Simulation summary

Task: estimate the MACE-MPA-0 (machine-learned potential) result for InTe [Pnnm].
Answer: formation energy -0.3 eV per atom
When InTe (I4/mcm) is measured, the formation enthalpy is -71.2 kJ/mol (298.15 K, direct synthesis in a calorimetric bomb).

Task: estimate the PBEsol+D3(BJ) result for chalcopyrite CuGaSe$_2$ (uniaxial strain ε = +0.5% along [001]).
Answer: E$_{strain}$ 0.086 meV/atom and σ$_{uniaxial}$ (tensile > 0) 0.252 GPa

Task: estimate the GFN1-xTB (tight binding) result for GeSi$_2$N$_4$ [R3m].
Answer: electron effective mass m* 0.60 m0

Q: What does DFT (PBEsol) give for a sheet of ScGe2SbSe5 (+1.5% biaxial strain in its plane)?
A: The mean NN distance is 2.744 Å, the thickness d from the bottommost to the topmost atom is 12.79 Å, the shortest bond length from Se to its first coordination sphere is 2.616 Å and the distance from Se to its farthest first-shell neighbor is 2.983 Å.

Q: What does MACE-MPA-0 (machine-learned potential) give for AgIn$_3$ [P4/mmm]?
A: The formation energy is 0.0 eV per atom.

Q: What does PBE+D3(BJ) give for Sc$_2$O$_3$ [Fdd2]?
A: The V/N is 11 Å³ per atom.
As measured, Sc2O3 (Ia-3) has a volume of 11.89 Å³/atom (296 K, diffraction).

Task: estimate the r2SCAN+rVV10 result for rock-salt ZnO.
Answer: electron effective mass m* 0.21 m0
Measurements on ZnO (P63mc) find an electron mass of 0.24 mₑ.

Q: What does HSE06@PBE give for CdHgS2 [P3m1] (-1% uniaxial strain along [0001])?
A: The calculated E$_g$ is 1.2 eV.

Q: What does DFT (PBEsol) give for Ga3AlN4 [Pm] (at 4 GPa)?
A: The distance from Al to its farthest first-shell neighbor is 1.892 Å and the volume change is -1.884 %.

Task: estimate the r2SCAN meta-GGA result for Mg$_3$FeSi$_2$O$_8$ [Pmc2$_1$].
Answer: electron effective mass m* 2.87 m0

Q: What does rev-vdW-DF2 give for Sn$_4$AsF$_4$Cl [Cm]?
A: The shortest bond length from Sn to its first coordination sphere is 2.137 Å and the distance from Sn to its farthest first-shell neighbor is 2.937 Å.

Task: estimate the PBE+D4 result for α-quartz SiO$_2$ [P3$_2$21] ((0001) biaxial strain, ε = -1%).
Answer: V/N 12 Å³ per atom
In the lab, unstrained SiO2 (P3221) shows a volume of 12.55 Å³/atom (diffraction).

Q: What does GLLB-SC give for GaAl$_2$N$_3$ [P3m1] ((0001) biaxial strain, ε = -2%)?
A: The harmonic average of the effective mass of holes over crystal directions is 0.728 m0.

Q: What does GLLB-SC give for Pb4SSe2Te [Pmm2]?
A: The calculated E$_g$ is 0.6 eV.

Task: estimate the PET-OMat-S (machine-learned potential) result for CeMgBiSb [P4/nmm].
Answer: bulk modulus B 48 GPa

Q: What does GFN1-xTB (tight binding) give for WZ InP?
A: The V/N is 27 Å³ per atom.
In experiments on InP (F-43m), the volume is 25.41 Å³/atom (diffraction).

Task: estimate the DFT (PBEsol) result for cubic perovskite YAlO$_3$.
Answer: harmonic average of the effective mass of holes over crystal directions 0.741 m0

Task: estimate the PET-OMat-S (machine-learned potential) result for Ga3As2Sb [I-4m2].
Answer: bulk modulus B 53 GPa

Q: What does DFT (PBE) give for TiWRu$_2$ [P4/mmm] (remark: doubtful: it includes the strain energy of another functional's geometry)?
A: The formation energy is -0.3 eV per atom.

Task: estimate the PET-OMAD-S (machine-learned potential) result for V$_4$CP$_2$ [P-62m] (uniaxial strain ε = -3% along [11-20]) (remark: doubtful: the cell isn't fully relaxed).
Answer: E$_{strain}$ 9.347 meV/atom and σ$_{uniaxial}$ (tensile > 0) -8.705 GPa

Task: estimate the PBE+U result for Co$_2$S$_3$O$_8$ [C2/c].
Answer: formation energy -1.5 eV per atom

Q: What does MACE-MPA-0 (machine-learned potential) give for Al$_3$NSb$_2$ [P3m1] ((0001) biaxial strain, ε = -3.6%) (remark: doubtful: it relaxed to a cell whose proportions differ from the given one's by over 8%)?
A: The V/N is 21 Å³ per atom.

Task: estimate the PET-OMat-S (machine-learned potential) result for Mn$_3$Fe$_3$GaBi [P-6m2] (remark: without LO-TO splitting).
Answer: highest phonon wavenumber at q = 0 (without LO–TO splitting) 254 1/cm

Q: What does DFT-LDA give for zinc-blende BP (uniaxial strain ε = -3% along [111])?
A: The E$_{strain}$ is 14.16 meV/atom and the σ$_{uniaxial}$ (tensile > 0) is -13.60 GPa.